Computed values

CuPtBa in P-6m2 / DFT-LDA / average volume per atom: 23.1 A^3/atom
Ag3YP in P4mm / HSE / average volume per atom: 19.9 A^3/atom
HfZnN2 in P3m1 / PET-OMAD-S (machine-learned potential) / average volume per atom: 11.8 A^3/atom
W2VS4 in C2/m / r2SCAN+D3(BJ) / average volume per atom: 16.2 A^3/atom
ordered MgS0.8Te0.2 in I-4m2, (001) in-plane biaxial strain of +1.5% / DFT-LDA / average volume per atom: 24.2 A^3/atom
Sb2Se2Te in R-3m, -1% strain applied along the [11-20] axis / r2SCAN+D3(BJ) / average volume per atom: 28.7 A^3/atom [measured: unstrained Sb2Se2Te (R3m): volume 28.79 Å³/atom (diffraction)]
gamma-TeO2 in P212121 / optB88-vdW (remark: doubtful: it relaxed to a cell whose proportions differ from the given one's by over 8%) / average volume per atom: 15.7 A^3/atom [measured: volume 15.23 Å³/atom (diffraction)]
Zn4CuAu in C2/m / vdW-DF3-opt1 / average volume per atom: 13.9 A^3/atom
zinc-blende Si0.5Ge0.5, pressure: 6 GPa / WC / average volume per atom: 20.1 A^3/atom
Ga3AlSe4F4 in P3m1 / DFT-LDA / average volume per atom: 20.2 A^3/atom
KRbLaYTe3S in Pm / r²SCAN / average volume per atom: 36.3 A^3/atom
GaAgMg2Te4 in I-42m, +4.5% strain applied along the [001] axis / DFT-LDA / average volume per atom: 31.0 A^3/atom